Within DFT-r2SCAN, LiAuF6 in R-3, no. 148 is found to have an E_f of -1.64 eV/atom.
Within DFT-r2SCAN, Ba2CuO4 in I4/mmm, no. 139 is found to have an E_f of -1.93 eV/atom.
cubic Cs2AgSbBr6 was studied in r2SCAN+rVV10, where its E_f equals -1.24 eV/atom.
LiNbOCl4 in C2, no. 5 was studied in r2SCAN+rVV10, where its E_f equals -1.98 eV/atom.
Within DFT-r2SCAN, LaScSi in P4/nmm, no. 129 is found to have an E_f of -0.70 eV/atom.
Within DFT-r2SCAN, La2Ni2Zn in C2/c is found to have an E_f of -0.32 eV/atom.
AcPd2Al3 in Cmcm, no. 63 was studied in DFT-r2SCAN, where its E_f equals -0.81 eV/atom.
Within DFT-r2SCAN, YCuCl4 in I4_1/a, no. 88 is found to have an E_f of -1.92 eV/atom.
HfSnBr6 in R-3 was studied in r2SCAN+rVV10, where its E_f equals -1.27 eV/atom.
Within r2SCAN+rVV10, Ba3Se4I2 in C2/c, no. 15 is found to have an E_f of -1.80 eV/atom.
PbSbO2Cl in Cmcm, no. 63 was studied in HSE06+D3, where its E_f equals -1.35 eV/atom.
LaAgPb in P-62m was studied in DFT-r2SCAN, where its E_f equals -0.57 eV/atom.
Within r2SCAN+rVV10, KTi2As2H in P4/mmm, no. 123 is found to have an E_f of -0.76 eV/atom.
Mg2MnNi2 in I4/mmm, no. 139 was studied in DFT-PBEsol, where its E_f equals -0.03 eV/atom.
Within DFT-r2SCAN, Ta5Ni6Sn6 in Cm, no. 8 is found to have an E_f of -0.23 eV/atom.
Sr2CoSbO6 in P-1 was studied in DFT-r2SCAN, where its E_f equals -2.23 eV/atom.
Within DFT-r2SCAN, PrPS in Pnma, no. 62 is found to have an E_f of -1.80 eV/atom.
Within DFT-r2SCAN, Ca3NdNi4 in P-6m2, no. 187 is found to have an E_f of -0.16 eV/atom.
Within optB86b-vdW, TlBiCl6 in R3, no. 146 is found to have an E_f of -1.00 eV/atom.
Within r2SCAN+rVV10, SrSnS3 in Pnma is found to have an E_f of -1.34 eV/atom.
Within DFT-r2SCAN, SiBS3 in P-3, no. 147 is found to have an E_f of -0.50 eV/atom.
BaEuO2 in R-3m was studied in DFT-r2SCAN, where its E_f equals -2.87 eV/atom.
Within r2SCAN+rVV10, CuAuO3 in Cc is found to have an E_f of -0.37 eV/atom.
Ni4SnBi in I4/mmm, no. 139 was studied in DFT-r2SCAN, where its E_f equals -0.06 eV/atom.
TlScS2 in R-3m was studied in r2SCAN+rVV10, where its E_f equals -1.60 eV/atom.
Within DFT-r2SCAN, modified spinel Mg2SiO4 is found to have an E_f of -3.04 eV/atom. Experimentally, it has a formation enthalpy of -2142 kJ/mol (β, 298 K).
Within DFT-r2SCAN, Ti5Ge3 in P6_3/mcm, no. 193 is found to have an E_f of -0.75 eV/atom. When Ti5Ge3 (P63/mcm) is measured, the formation enthalpy is -558 kJ/mol (give or take 0.052, by the third law with an estimated entropy, at 298 K, by Knudsen effusion mass spectrometry).
Within DFT-r2SCAN, LiAlW2O8 in C2/c, no. 15 is found to have an E_f of -2.57 eV/atom.
NbMoO4Cl3 in P1 was studied in r2SCAN+D4, where its E_f equals -2.00 eV/atom.
Hf2CuSb3 in P-4m2, no. 115 was studied in DFT-PBE, where its E_f equals -0.35 eV/atom.
CsCuThTe3 in Cmcm, no. 63 was studied in r2SCAN+rVV10, where its E_f equals -1.19 eV/atom.
Ca3Be4Zn2As6 in P-3m1, no. 164 was studied in r2SCAN+rVV10, where its E_f equals -0.76 eV/atom.